DFT results

1. CaNiAgGe (space group P4/nmm, no. 129), Ga<sub>Ge</sub> defect, sublattice concentration 1/8: GAM (remark: doubtful: it includes the strain energy of another functional's geometry) substitution energy 0.14 eV
2. Ni<sub>2</sub>As (space group Fm-3m, no. 225), (111) facet, 12.5 Å slab: SOGGA density of states within about 0.2 eV of the Fermi level 0.919 states/eV per atom
3. PbHfO<sub>3</sub> (lead hafnium oxide) (space group C2/m, no. 12), (110) facet, 11.2 Å slab: PBEsol computed smallest direct gap 2.703 eV [expt.: bulk PbHfO3 (perovskite, Pbam): band gap 3.4 eV (optical measurement)]
4. ordered BaS<sub>0.25</sub>Se<sub>0.75</sub> (space group R-3m, no. 166), neutral V<sub>Ba</sub> defect (next to 3 S and 3 Se), periodic cell with 32 atoms: r2SCAN net spin moment of the cell 1.935 μB, largest spin moment on one atom 0.287 μB
5. CoNiCu<sub>6</sub> (space group P3m1, no. 156): r²SCAN+rVV10 density of states within about 0.2 eV of the Fermi level 0.477 states/eV per atom, spin polarisation near the Fermi level -29.73 %, largest spin moment on one atom 1.938 μB
6. Sc<sub>2</sub>Zr<sub>3</sub>C<sub>4</sub> (space group C2/m, no. 12): PBEsol elastic Debye temperature 632.9 K
7. La<sub>6</sub>PtSe<sub>3</sub>S<sub>2</sub> (space group P-1, no. 2), neutral C<sub>i</sub> defect, relative to the pure elements, supercell of 36 atoms: HSE06 (remark: doubtful: it includes the strain energy of another functional's geometry) formation energy 2.12 eV
8. Ru<sub>2</sub>BiO<sub>6</sub> (space group P-31m, no. 162): r2SCAN lattice constant a 5.236 Å, lattice constant c 4.753 Å
9. Hf<sub>4</sub>MoGe<sub>3</sub> (space group I4/mcm, no. 140), (101) facet, 4.7 Å slab: PET-OMAD-S (machine-learned potential) surface energy 1.85 J/m²
10. CsRb<sub>2</sub>Cr<sub>3</sub>Se<sub>6</sub> (space group Cm, no. 8): PET-OMat-S (machine-learned potential) formation energy -0.78 eV per atom
11. CaMg<sub>5</sub>Ag<sub>2</sub> (space group Immm, no. 71), (010) facet, 4.3 Å slab: r2SCAN work function 3.34 eV
12. CaMgAu2 (space group P4/mmm), neutral Mg-on-Ca antisite, 32-atom cell, from the pure elements: HSE06 (remark: doubtful: it includes the strain energy of another functional's geometry) formation energy 0.37 eV
13. Mg<sub>3</sub>Y<sub>3</sub>Cu<sub>2</sub>Ga (space group P31m, no. 157), neutral Ga<sub>Mg</sub> defect, relative to the pure elements, supercell of 27 atoms: HSE06 (remark: doubtful: it includes the strain energy of another functional's geometry) formation energy -0.91 eV
14. GaAl<sub>2</sub>P<sub>3</sub> (space group Pm, no. 6), S<sub>P</sub> defect (site 4 of 6), sublattice concentration 1/12: HSE06 computed widest gap near the Fermi level 1.976 eV, computed gap between filled and empty levels 0.000 eV
15. RbCl<sub>2</sub>F (space group P4/mmm, no. 123), (110) facet, 11.2 Å slab: r2SCAN surface energy 0.11 J/m²
16. WCr<sub>2</sub> (space group P6<sub>3</sub>/mmc, no. 194): PBEsol (remark: without LO-TO splitting) highest zone-center phonon frequency 403 cm⁻¹